Computed values

HSE06@PBE gives a (100) slab of orthorhombic Na2MgCl4 (Pbam) (film thickness 17.2 Å) an E_vac − E_VBM of 7.77 eV.
revPBE predicts that the (100) surface of rutile SnO2 (P42/mnm) (9.5 Å film) has an E_vac − E_VBM of 7.73 eV. When SnO2 (rutile, P42/mnm) is measured, the ionisation energy is 8.5 eV.
WC gives a (10-10) slab of 4H-SiC (P6_3mc) (5.4 Å layer with hydrogen surface passivation) an E_vac − E_VBM of 5.09 eV.
HSE03 predicts that a (110) slab of cubic Li3As (Fm-3m) (film thickness 15.2 Å) has an E_vac − E_VBM of 4.27 eV.
r²SCAN gives a freestanding sheet of 2H-WTe2 (P6_3/mmc) (3 layers thick) an E_vac − E_VBM of 4.74 eV.
PBEsol+D3 gives a freestanding sheet of trigonal In2SeS (P-3m1) (2 layers thick) an E_vac − E_VBM of 5.75 eV.
PBE gives a (100) slab of tetragonal MgO (P4_2/mnm) (film thickness 5.6 Å) an E_vac − E_VBM of 5.74 eV. As measured, MgO (rock-salt, Fm-3m) has an ionisation energy of 6.7 eV ((100) face).
HSE03 gives a freestanding sheet of hexagonal BN (P-6m2) (number of layers: 1) an E_vac − E_VBM of 6.48 eV.
LDA predicts that a (11-20) slab of CuPt-ordered Ga2PAs (film thickness 3.9 Å) has an E_vac − E_VBM of 5.55 eV.
LDA predicts that a sheet of WSTe (R3m) (2 layers) (remark: doubtful) has an E_vac − E_VBM of 5.95 eV.
PBE predicts that a (100) slab of tetragonal GaPO4 (I-4) (film thickness 4.9 Å) has an E_vac − E_VBM of 8.14 eV.
PBE predicts that a (11-20) slab of rhombohedral Ga2Al3As4Sb (R3m) (film thickness 6.2 Å) has an E_vac − E_VBM of 5.10 eV.
HSE06@PBE predicts that a (11-20) slab of beta-KBiS2 (film thickness 6.2 Å) has an E_vac − E_VBM of 4.68 eV.
PBE predicts that the (11-20) surface of LiBiO3 (R-3c) (5.5 Å film) has an E_vac − E_VBM of 6.97 eV.
PW91 gives a (11-20) slab of trigonal MgCd2ZnS4 (P3m1) (film thickness 10.0 Å) an E_vac − E_VBM of 6.07 eV.
rev-vdW-DF2 predicts that a freestanding sheet of 3R-InSe (2 layers thick) has an E_vac − E_VBM of 5.81 eV.
HSE06 predicts that a (110) slab of zinc-blende ZnSe (film thickness 5.9 Å) has an E_vac − E_VBM of 6.22 eV. Experiment gives the (110) surface of ZnSe (F-43m) an ionisation energy of 6.82 eV ((110) face, photothreshold).
rSCAN predicts that a (100) slab of orthorhombic GaAlP2 (Pmn2_1) (film thickness 5.8 Å) has an E_vac − E_VBM of 6.00 eV.
PBEsol gives a slab model of the (110) surface of HgS (ca. 10 Å thick, outermost sulfur exchanged for selenium) an E_vac − E_VBM of 5.25 eV.
r²SCAN gives a (11-20) slab of rhombohedral InAl4P5 (R3m) (film thickness 7.8 Å) an E_vac − E_VBM of 5.91 eV.
PBE predicts that the (0001) surface of beta-Sn3N4 (P63/m) (6.9 Å film) has an E_vac − E_VBM of 5.81 eV. As measured, Sn3N4 (Fd-3m) has an ionisation energy of 5.9 eV (film).
rev-vdW-DF2 predicts that a (100) slab of t-HfO2 (film thickness 8.9 Å) has an E_vac − E_VBM of 5.38 eV.
rSCAN predicts that a (001) slab of NaCl-type NaH (film thickness 16.8 Å) has an E_vac − E_VBM of 4.48 eV.
PBE gives a (11-20) slab of rhombohedral Zn2SSe (R3m) (film thickness 7.8 Å) an E_vac − E_VBM of 5.88 eV.
LDA gives a (010) slab of sinoite (Si2N2O) (film thickness 8.3 Å) an E_vac − E_VBM of 6.63 eV.
HSE06 gives a (100) slab of orthorhombic SnGeO4 (Pmn2_1) (film thickness 9.3 Å) an E_vac − E_VBM of 7.93 eV.
PBEsol predicts that a (11-20) slab of trigonal CdZnO2 (P3m1) (film thickness 13.5 Å) has an E_vac − E_VBM of 5.70 eV.
PBEsol gives the (0001) surface of alpha-quartz GeO2 (P3221) (15.2 Å film) an E_vac − E_VBM of 8.35 eV.
LDA gives the (11-20) surface of In2AlNP2 (P3m1) (7.7 Å film) an E_vac − E_VBM of 5.56 eV.
PBE gives a (100) slab of tetragonal BaLiTeF (P4/nmm) (film thickness 6.7 Å) an E_vac − E_VBM of 3.81 eV.
rev-vdW-DF2 predicts that a freestanding sheet of orthorhombic SnGeSSe (Pmc2_1) (4 layers thick) (remark: doubtful) has an E_vac − E_VBM of 5.00 eV.
PBEsol predicts that a (001) slab of monoclinic Ge2Si3 (C2/m) (5.3 Å layer with hydrogen surface passivation) has an E_vac − E_VBM of 5.23 eV.